DFT results

PBE+D3(BJ) gives beta-InSe a computed band gap of 0.36 eV. Experimentally, InSe (P63/mmc) has a band gap of 1.34 eV (as the energy of the lowest free exciton, at 17 K, by optical absorption, on a single crystal).
PBE0@PBE predicts that a 2D sheet of Mg2H2O3 [#164] (2 monolayers) has a computed band gap of 5.00 eV.
HSE06@PBE gives NaLiTa2O6 [R3] a computed band gap of 5.21 eV.
PBE gives PtNiGe2 [#14] a computed band gap of 0.00 eV.
r2SCAN+rVV10 gives a 2D sheet of 1T-SnSe2 (3 monolayers) a computed band gap of 0.92 eV. When bulk SnSe2 (P-3m1) is measured, the band gap is 1.02 eV.
HSE06@PBE gives Na2TaNbO6 [R3] a computed band gap of 4.70 eV.
PBE+D3(BJ) gives a 2D sheet of Sb2Se3 [#62] (1L nanosheet) a computed band gap of 0.81 eV. Measurements on bulk Sb2Se3 (Pnma) find a band gap of 1.2 eV (300 K).
PBE predicts that the MnNiAlSi (110) surface [#216] (slab thickness = 6.0 Å) (remark: doubtful) has a computed band gap of 0.00 eV.
HSE06@PBE predicts that a sheet of HfSSe [P3m1] (4 layers) has a computed band gap of 1.37 eV.
HSE06 gives CsNiCl3 [P63/mmc] a computed band gap of 4.12 eV. Experimentally, CsNiCl3 (P63/mmc) has an optical gap of 3.51 eV (powder, diffuse reflectance).
PBEsol predicts that ordered AlP0.2As0.8 [#8] has a computed band gap of 1.32 eV.
rSCAN predicts that a (100) film of TiZr (about 8 Å thick ({11-20} on the underlying hexagonal axes)) has a computed band gap of 0.00 eV.
PBE gives MoFeP [Pnma] a computed band gap of 0.00 eV.
PBE predicts that ScBi3O4Se2 [#38] has a computed band gap of 1.19 eV.
LDA gives the ordered RbCsSe1.5S1.5 (010) surface [#8] (slab thickness = 11.9 Å) a computed band gap of 0.88 eV.
LDA predicts that RhCuF8 [#44] has a computed band gap of 0.00 eV.
r2SCAN+D4 predicts that Bi2Se2S [P2/m] has a computed band gap of 0.62 eV.
PBE gives the (001) surface of WGe [P213] (5.0 Å film) a computed band gap of 0.00 eV.
PBEsol predicts that a (110) surface slab of AlN (roughly 9 angstroms thick) has a computed band gap of 1.05 eV.
PBE predicts that a (11-20) film of NaYF4 (about 8 Å thick ({110} on the underlying cubic axes), with Sb for the outermost Y) has a computed band gap of 4.81 eV.
PBE gives a (010) film of TiGeSi (about 9 Å thick (on the ordered crystal's own axes)) a computed band gap of 0.00 eV.
r2SCAN gives In3PAs2 [#25] a computed band gap of 0.35 eV. As measured, In3PAs2 (alloy, F-43m) has a band gap of 0.7 eV (0 K, transmission edge and photoluminescence).
PBE gives the ordered Cd0.5Hg0.5S0.5Se0.5 (11-20) surface [#160] (slab thickness = 6.5 Å) a computed band gap of 1.16 eV.
WC predicts that the In2NP (110) surface [#26] (slab thickness = 10.0 Å) has a computed band gap of 0.75 eV.
PBEsol predicts that the brookite TiO2 (010) surface (slab thickness = 9.2 Å) has a computed band gap of 2.61 eV. Measurements on bulk TiO2 (brookite, Pbca) find a band gap of 3.0 eV.
PBE predicts that the Li2RhGa (110) surface [#216] (slab thickness = 4.2 Å) has a computed band gap of 0.00 eV.
r2SCAN+rVV10 gives TiMoSi4 [#22] a computed band gap of 0.00 eV.
HSE06@PBE gives the (0001) surface of hexagonal Na3Sb [P63/mmc] (19.1 Å film) a computed band gap of 1.05 eV. In experiments on Na3Sb (hexagonal, Na3As type, P63/mmc), the band gap is 1.1 eV (n-type).
PBE predicts that the Li3PS4 (100) surface [#121] (slab thickness = 8.4 Å) has a computed band gap of 1.89 eV.
HSEsol predicts that the B-Ta2O5 (001) surface (slab thickness = 8.1 Å) has a computed band gap of 4.41 eV. Experimentally, bulk Ta2O5 (phase not stated) has a band gap of 3.85 eV (crystalline).
PBE+D3 gives 2H-SiC a computed band gap of 2.29 eV. When it is measured, the band gap is 3.2 eV (2H).
HSE06@PBE gives the (010) surface of GaAlAs2 [Cm] (6.0 Å film) a computed band gap of 0.82 eV.